Calculated properties

Co-Ni-Al compound CoNiAl₂ (Pmmm) by PBE -> volume 11.9 Å³/atom
L12 TiZn₃ (Pm3̄m), +1% axial strain in the [110] direction by SevenNet-l3i5 (machine-learned potential) -> volume 15.2 Å³/atom; vs lab value: unstrained TiZn3 (Pm-3m): volume = 15.20 Å³/atom (diffraction)
titanium tantalum carbide TiTaC₂ (R3̄m) by r2SCAN -> volume 10.7 Å³/atom
stannite CZTSe, biaxial ε∥ = -0.8%, (110) plane by MACE-MPA-0 (machine-learned potential) -> volume 23.7 Å³/atom; vs lab value: unstrained Cu2ZnSnSe4 (I-42m): volume = 22.93 Å³/atom (diffraction)
bismuth antimonide (P6₃mc) by LDA -> volume 39.2 Å³/atom
AgCuAs₂S₂ (Pmc2₁), +1.6% axial strain in the [100] direction by PET-OMAD-S (machine-learned potential) -> volume 20.9 Å³/atom
La-Ni-Ga compound La₃Ni₂Ga₂ (Pbcm) by PBE -> volume 22.6 Å³/atom
Mn-Fe-Co compound MnFe₂Co (P3m1) by MEAM (force field) -> volume 11.7 Å³/atom
sodium titanium tungsten oxide Na₂TiWO₆ (R3) by SevenNet-l3i5 (machine-learned potential) -> volume 11.6 Å³/atom
Cd₃Zn₃C₂Te₂ (Cmm2), biaxial ε∥ = +3.6%, (001) plane by PET-OMAD-S (machine-learned potential) -> volume 20.2 Å³/atom
V-Fe-Sn compound VFe₂Sn (I4/mmm), biaxial ε∥ = +1.5%, (100) plane by PBE -> volume 13.9 Å³/atom; vs lab value: unstrained VFe2Sn (Fm-3m): volume = 13.23 Å³/atom (diffraction)
AlB2-type hafnium diboride, external pressure of 4 GPa by MS2 -> volume 9.6 Å³/atom; vs lab value: HfB2 (P6/mmm) at ambient pressure: volume = 9.90 Å³/atom (diffraction)
Mn3O4 (I41/amd), -1.5% uniaxial strain along [001] by PBE (remark: not the ground state) -> volume 11.6 Å³/atom; vs lab value: unstrained Mn3O4 (I41/amd): volume = 11.16 Å³/atom (diffraction)
In₄Te₂SeS (P3m1), P3m1-ordered, unlike-pair fraction 12% by PET-OMAD-S+D3(BJ) (machine-learned potential) -> volume 29.2 Å³/atom
lithium copper sulfide LiCuS (F4̄3m), external pressure of 4 GPa by PBEsol -> volume 13.1 Å³/atom
nickel disilicide (Fm3̄m), -1.2% axial strain in the [001] direction by GFN1-xTB (tight binding) -> volume 15.0 Å³/atom; vs lab value: unstrained NiSi2 (Fm-3m): volume = 13.17 Å³/atom (diffraction)